{"compound": "Co2P", "space_group": "Pnma", "system": "+2.4% biaxial strain in the (100) plane, other dimensions held", "method": "PBEsol", "remark": "doubtful", "density of states within about 0.4 eV of the Fermi level [states/eV per atom]": 0.966}
{"compound": "Al5Co2", "space_group": "P63/mmc", "system": "biaxially strained by +1.5% in the (0001) plane", "method": "PBEsol", "density of states within about 0.4 eV of the Fermi level [states/eV per atom]": 0.301, "energy relative to the unstrained cell [meV/atom]": 5.579, "mean in-plane stress, positive in tension [GPa]": 4.284}
{"compound": "Co7Ti4Ge6", "space_group": "Im-3m", "method": "PBE", "density of states within about 0.4 eV of the Fermi level [states/eV per atom]": 0.670}
{"compound": "HfZr2N3", "space_group": "Cmcm", "system": "-3% biaxial strain in the (001) plane, other dimensions held", "method": "PBEsol", "density of states within about 0.4 eV of the Fermi level [states/eV per atom]": 0.285, "energy relative to the unstrained cell [meV/atom]": 52.25, "mean in-plane stress, positive in tension [GPa]": -25.85}
{"compound": "ordered VW0.5Mo0.5S4", "space_group": "Pmm2", "method": "PBE+D3(BJ)", "remark": "doubtful", "density of states within about 0.4 eV of the Fermi level [states/eV per atom]": 0.459}
{"compound": "FeTiO4", "space_group": "C222", "system": "+1.5% [110] uniaxial strain", "method": "PBE", "density of states within about 0.4 eV of the Fermi level [states/eV per atom]": 0.408, "largest spin moment on one atom [μB]": 2.063}
{"compound": "FeAuTe2", "space_group": "Cm", "system": "+3% [100] uniaxial strain", "method": "PBEsol", "density of states within about 0.4 eV of the Fermi level [states/eV per atom]": 0.920, "largest spin moment on one atom [μB]": 2.747, "energy relative to the unstrained cell [meV/atom]": 1.971, "uniaxial stress, positive in tension [GPa]": 0.741}
{"compound": "RbOs2O6", "space_group": "Fd-3m", "system": "-1.5% uniaxial strain along [001]", "method": "PBEsol", "density of states within about 0.4 eV of the Fermi level [states/eV per atom]": 0.612, "energy relative to the unstrained cell [meV/atom]": 1.928, "uniaxial stress, positive in tension [GPa]": -2.639}
{"compound": "ordered Hf0.2Ti0.8S0.6Se1.4", "space_group": "P3m1", "method": "PBEsol", "density of states within about 0.4 eV of the Fermi level [states/eV per atom]": 0.264}
{"compound": "ordered ZrSi0.5Ge0.5Te4", "space_group": "Pmmm", "method": "r²SCAN", "density of states within about 0.4 eV of the Fermi level [states/eV per atom]": 0.582}
{"compound": "Sn3TiSe8", "space_group": "C2/m", "system": "biaxially strained by +2% in the (100) plane", "method": "LDA", "density of states within about 0.4 eV of the Fermi level [states/eV per atom]": 0.276}
{"compound": "AuAg6Co5", "space_group": "P3m1", "method": "BLYP", "density of states within about 0.4 eV of the Fermi level [states/eV per atom]": 0.804, "spin polarisation near the Fermi level [%]": -64.00, "largest spin moment on one atom [μB]": 1.790}
{"compound": "Sn4Cu4PdAu3", "space_group": "Amm2", "system": "-2.25% [100] uniaxial strain", "method": "PBE", "density of states within about 0.4 eV of the Fermi level [states/eV per atom]": 0.293, "uniaxial stress, positive in tension [GPa]": -2.598}
{"compound": "δ-MoN", "space_group": "P63mc", "system": "-1% biaxial strain in the (0001) plane", "method": "PBE", "density of states within about 0.4 eV of the Fermi level [states/eV per atom]": 0.412}
{"compound": "ReMo3S5Se3", "space_group": "P3m1", "system": "+1.6% biaxial strain in (0001), no Poisson relaxation", "method": "LAK", "remark": "doubtful", "density of states within about 0.4 eV of the Fermi level [states/eV per atom]": 0.150, "spin polarisation near the Fermi level [%]": 60.34}
{"compound": "Sn6Mn6Sc", "space_group": "P6/mmm", "system": "AFM stacking of FM (10-11) layers", "method": "r²SCAN", "density of states within about 0.4 eV of the Fermi level [states/eV per atom]": 0.653, "largest spin moment on one atom [μB]": 3.334, "observed": "Sn6Mn6Sc (P6/mmm): ordered moment = 2.15 μB (powder, for Mn, 2 K, neutron diffraction)"}